formula & space group & method & remark & λ & electronic mean free path at T = 300 K [nm] & experiment \\
\hline
orthorhombic ScZnGaAl & Pmmm, no. 47 & r2SCAN & - & 0.229 & 17.36 & - \\
cubic LaAu$_4$Pd & F$\bar{4}$3m, no. 216 & r2SCAN & - & 0.858 & 3.249 & - \\
Heusler ScPd2Sn & Fm-3m & r2SCAN & - & 0.763 & 3.696 & electron–phonon coupling constant = 0.52 (polycrystal, by McMillan's formula, inverted McMillan formula from Tc and the Debye temperature) \\
CoAsTe & Pmn21 & r2SCAN & doubtful & 0.077 & 23.30 & - \\
orthorhombic WRu$_2$Ir & Cmcm, no. 63 & r2SCAN & - & 0.360 & 8.434 & - \\
cubic Zr$_6$PtAg & Pm$\bar{3}$, no. 200 & r2SCAN & - & 0.840 & 1.977 & - \\
orthorhombic TaPt$_2$ & Cmcm, no. 63 & r2SCAN & - & 0.408 & 8.104 & - \\
orthorhombic Cu$_2$Si & Cmcm, no. 63 & r2SCAN & - & 0.269 & 16.76 & - \\